[PBEsol] In₂Ni₄Co₂BC in I4/mmm: C13 = 117.1 GPa, C33 = 381.7 GPa, C44 = 53.99 GPa, maximum site-projected spin moment = 0.414 μ_B, νH = 0.340, polycrystalline longitudinal elastic wave velocity vl = 5.799 km/s
[rVV10] montroydite (HgO) in Pnma, +2% biaxial strain in the (001) plane, other dimensions held: lowest zone-center optical phonon frequency (negative if imaginary) = 36.53 cm⁻¹
[HSE06] In4P2AsSb in P3m1: ΔHf = -0.27 eV per atom
[PBEsol] PbGe₉ in I4̄m2: compression modulus = 60 GPa
[PBEsol] Si₆MoWCo₄ in I4/mmm (remark: doubtful: the cell is unstable against strain in DFT): C11 = 305.5 GPa, C12 = 194.4 GPa, C13 = 192.5 GPa, C33 = 359.4 GPa, C44 = 73.22 GPa
[MS1] NiGe in P2₁3 (remark: doubtful: the average over energy may be far from the value at the Fermi level itself, and can even change the other way): near-Fermi-level density of states (DOS, window half-width ≈ 0.2 eV) = 0.396 states/eV per atom
[TASK] HgF₂ in Pnma, uniaxial strain ε = +1% along [100]: calculated band gap Eg = 2.26 eV
[HISS] GaTiSi in Cmcm: average volume per atom = 14.6 Å^3/atom
[PBEsol] Ga₂MgSiN₄ in I4̄2m, +1.5% (001) biaxial strain: average volume per atom = 11.1 Å^3/atom
[HSE06+D3] ordered GaTe₀.₅S₀.₅ in P6₃mc, pressure: 3 GPa (remark: without LO-TO splitting): highest-frequency Γ mode without LO–TO splitting = 332 cm⁻¹
[r2SCAN] IrBaF₆ in R3̄m, -0.75% (112̄0) biaxial strain (remark: doubtful: the cells may be in different spin or electronic states, so their differences needn't come from the stated change): maximum site-projected spin moment = 0.597 μ_B, strain energy = -14.90 meV per atom, mean in-plane stress (negative in compression) = -0.662 GPa
[HSE06] Ag₂CaP in Cm (remark: without LO-TO splitting): highest-frequency Γ mode without LO–TO splitting = 330 cm⁻¹
[BEEF-vdW] CdRb₂F₂Br₂ in I4/mmm (remark: without LO-TO splitting): highest-frequency Γ mode without LO–TO splitting = 225 cm⁻¹
[PBEsol on HSE06 bands with spin–orbit coupling] wurtzite GaN: directionally averaged electron mobility at 300 K = 1747 cm² V⁻¹ s⁻¹, mobility of electrons within the basal plane at T = 300 K = 1797 cm² V⁻¹ s⁻¹, electron mobility parallel to c at 300 K = 1646 cm² V⁻¹ s⁻¹, μh (300 K, directional average) = 62.41 cm² V⁻¹ s⁻¹, hole mobility in the ab plane at 300 K = 66.88 cm² V⁻¹ s⁻¹, hole drift mobility μp (∥ c, T = 300 K) = 53.48 cm² V⁻¹ s⁻¹; vs measured: electron mobility = 900 cm²/(V s) (bulk), electron mobility = 1000 cm²/(V s) (wurtzite), electron mobility = 1250 cm²/(V s) (wurtzite, 298 K), hole mobility = 30 cm²/(V s) (wurtzite), hole mobility = 0.001 m²/(V s) (298 K, low field)
[HSE06] ZnPdMg₅ in P4/mmm: calculated band gap Eg = 0.00 eV
[PBEsol] Pt₂ZrLaGe₂ in P3̄m1: C33 = 154.7 GPa, C44 = 46.22 GPa, direction-averaged Drude plasma frequency = 3.559 eV, in-plane Drude plasma frequency = 3.284 eV, ωp ∥ c = 4.054 eV, directionally averaged resistivity–mean free path product = 19.89 10⁻¹⁶ Ω m²
[GW (G₀W₀@HSE06)] Al2Se5 in I4/m, +2% uniaxial strain along [100], other dimensions held: calculated band gap Eg = 2.75 eV
[r2SCAN] beta-Sn in I41/amd, +0.5% uniaxial strain along [001]: calculated band gap Eg = 0.00 eV; vs measured: unstrained Sn (I41/amd): band gap = 0 eV (a metal, no gap)
[r2SCAN] IrRhMo₂ in Pmmm: average volume per atom = 14.6 Å^3/atom
[HSE06] MoNbTa₂C₃ in R3m: calculated band gap Eg = 0.00 eV
[OFR2] GaRhSr in P4/nmm: near-Fermi-level density of states (DOS, window half-width ≈ 0.2 eV) = 0.294 states/eV per atom
[LDA] Hg₂Ag₄CaSr₅ in C2/m: ΔHf = -0.38 eV per atom
[PBEsol] Mn9Co2Pt in P-3m1: near-Fermi-level density of states (DOS, window half-width ≈ 0.4 eV) = 1.361 states/eV per atom, Voigt–Reuss–Hill shear modulus = 155.0 GPa, VRH Young's modulus = 396.7 GPa, frequency of the highest optical mode at Γ in the computed cell = 314.2 cm⁻¹, νH = 0.280, polycrystalline longitudinal elastic wave velocity vl = 6.962 km/s
[PBEsol] Al₃RhLa₃Ge₂ in P6̄2m: compression modulus = 83 GPa